Computed values

- UNi4Al (No. 216), +1% (001) biaxial strain: BEEF-vdW volume 13.9 Å³ per atom
- NiCo4Ge2 (R-3m), -1.5% biaxial strain in the (0001) plane: SevenNet-l3i5 (machine-learned potential) volume 12.1 Å³ per atom
- Ta2WS4Te2 (No. 156): rev-vdW-DF2 volume 21.7 Å³ per atom
- tungsten oxytetrabromide (WOBr4) (No. 79), -2.25% (001) biaxial strain: r2SCAN+rVV10 volume 25.2 Å³ per atom
- AlGaV2O8 (No. 2): r²SCAN volume 9.5 Å³ per atom
- antiperovskite La3InN, +4.5% (001) biaxial strain: GGA-PBEsol volume 27.8 Å³ per atom; vs lab value: unstrained La3InN (Pm-3m): volume = 26.96 Å³/atom (diffraction)
- carbon dioxide-III, external pressure of 2 GPa: r2SCAN+D3(BJ) volume 12.1 Å³ per atom; vs lab value: CO2 (Pa-3) at ambient pressure: volume = 14.82 Å³/atom (150 K, diffraction)
- TaV2C2 (No. 166): GGA-PBEsol volume 10.9 Å³ per atom